DFT results

Q: What does GGA-PBEsol give for a sheet of Ti₂S₃Se (using the Hf₂S₃Se cell parameters)?
A: The theoretical VBM–CBM gap is 0.37 eV.

Q: What does HSE06@PBE give for RbLaS₂ (R3̄m, rhombohedral) (-1% biaxial strain parallel to (0001))?
A: The theoretical VBM–CBM gap is 3.50 eV.
In the lab, RbLaS2 (R-3m) shows an optical gap of 3.84 eV (at room temperature, from photoluminescence excitation spectra, on an Eu-doped single crystal).

Task: estimate the GW (G0W0@PBE) result for Ge₂Sc₂Te₅ (P3̄m1, trigonal).
Answer: theoretical VBM–CBM gap 1.03 eV

Q: What does LDA give for MoSSe (P3m1, trigonal) (-0.75% biaxial strain parallel to (0001))?
A: The theoretical VBM–CBM gap is 0.67 eV.
Experimentally, MoSSe (P3m1) has an optical gap of 1.68 eV (film, 1 layer, photoluminescence).

Q: What does r²SCAN give for cubic perovskite PbSnO₃?
A: The theoretical VBM–CBM gap is 2.25 eV.
Experimentally, PbSnO3 (Fd-3m) has a band gap of 2.8 eV (powder, UV-vis diffuse reflectance).

Q: What does GGA-PBE give for LaZn₂B (P6₂22, hexagonal)?
A: The theoretical VBM–CBM gap is 0.00 eV.

Q: What does MS2 give for Cd₃SeTe₂ (P3m1, trigonal)?
A: The theoretical VBM–CBM gap is 0.63 eV.

Task: estimate the GGA-PBE result for rhombohedral BaTiO₃ (uniaxial [0001] strain of +1.6%).
Answer: theoretical VBM–CBM gap 2.74 eV
Measurements on unstrained BaTiO3 (perovskite, P4mm) find a band gap of 3.22 eV.

Task: estimate the LDA result for CdZnS2 (P3m1).
Answer: theoretical VBM–CBM gap 0.96 eV

Q: What does PBEsol+D3(BJ) give for Bi₂O₂Se (I4/mmm, tetragonal) (under uniaxial strain of -2.4% in the [001] direction, other dimensions fixed)?
A: The theoretical VBM–CBM gap is 0.42 eV.

Task: estimate the WC result for cubic PbTiO3 (Pm-3m) (started as Pm-3m).
Answer: theoretical VBM–CBM gap 1.42 eV

Q: What does rev-vdW-DF2 give for Ge₈SSe₄Te₃ (Pm, monoclinic) (uniaxial [010] strain of +1.5%)?
A: The theoretical VBM–CBM gap is 0.48 eV.

Q: What does r²SCAN give for Al3InN4 (I4/mmm) (+2.4% uniaxial strain along [001])?
A: The theoretical VBM–CBM gap is 2.72 eV.

Task: estimate the r²SCAN result for AuAg₇InSn (Pm, monoclinic) (uniaxial [001] strain of +0.8%).
Answer: theoretical VBM–CBM gap 0.00 eV

Task: estimate the GGA-PBE result for Si₂GeO₆ (C222, orthorhombic) (-1.6% biaxial strain parallel to (001)).
Answer: theoretical VBM–CBM gap 4.48 eV

Task: estimate the r2SCAN+rVV10 result for NiAs-type NiTe.
Answer: theoretical VBM–CBM gap 0.00 eV

Q: What does LDA give for LuGa₂AlS₆ (R3, rhombohedral)?
A: The theoretical VBM–CBM gap is 1.01 eV.

Task: estimate the GGA-PBEsol result for a sheet of VAsI.
Answer: theoretical VBM–CBM gap 0.00 eV

Q: What does r²SCAN give for Li₄Mg₂SiGeO₈ (Pm, monoclinic)?
A: The theoretical VBM–CBM gap is 4.99 eV.

Task: estimate the GGA-PBE result for Ta₃CrVC₅ (R3m, rhombohedral).
Answer: theoretical VBM–CBM gap 0.00 eV

Q: What does HSE06@PBE give for InGaAl₂N₄ (P3m1, trigonal)?
A: The theoretical VBM–CBM gap is 2.07 eV.

Q: What does GGA-PBE give for Cd₂HgSeTe₂ (I4̄m2, tetragonal) (remark: doubtful: so small a gap may close between the k-points)?
A: The theoretical VBM–CBM gap is 0.02 eV.

Task: estimate the GGA-PBE result for CoSe (P6₃mc, hexagonal) (at 3 GPa).
Answer: theoretical VBM–CBM gap 0.00 eV

Q: What does HSE06@PBE give for CdZn₂O₃ (I4̄m2, tetragonal)?
A: The theoretical VBM–CBM gap is 1.65 eV.

Q: What does TPSS give for NaBaTiBiO₆ (F4̄3m, cubic) (using the NaBaZrBiO₆ cell parameters)?
A: The theoretical VBM–CBM gap is 0.35 eV.

Q: What does LDA give for YFe₂Si₂ (I4/mmm, tetragonal) (-1% biaxial strain parallel to (001))?
A: The theoretical VBM–CBM gap is 0.00 eV.

Task: estimate the HSE06@PBE result for RbLaTa2O7 (P4/mmm).
Answer: theoretical VBM–CBM gap 4.11 eV
In experiments on RbLaTa2O7 (P4/mmm), the band gap is 3.88 eV (powder, diffuse reflectance).

Q: What does r2SCAN+rVV10 give for ZrCl4 (P2/c) (+2.4% biaxial strain in the (010) plane)?
A: The theoretical VBM–CBM gap is 3.97 eV.

Q: What does AM05 give for rutile MoO₂ (P4₂/mnm, tetragonal)?
A: The theoretical VBM–CBM gap is 0.00 eV.

Task: estimate the PBE+D3 result for Cs₂LiLaCl₆ (P4/mmm, tetragonal) (-3% biaxial strain parallel to (001)).
Answer: theoretical VBM–CBM gap 3.52 eV

Task: estimate the HSE06@PBE result for Li₂GeWO₆ (R3̄, rhombohedral) (+3.6% biaxial strain parallel to (101̄0)).
Answer: theoretical VBM–CBM gap 3.87 eV

Q: What does LDA give for a sheet of MnBi₂S₄?
A: The theoretical VBM–CBM gap is 0.57 eV.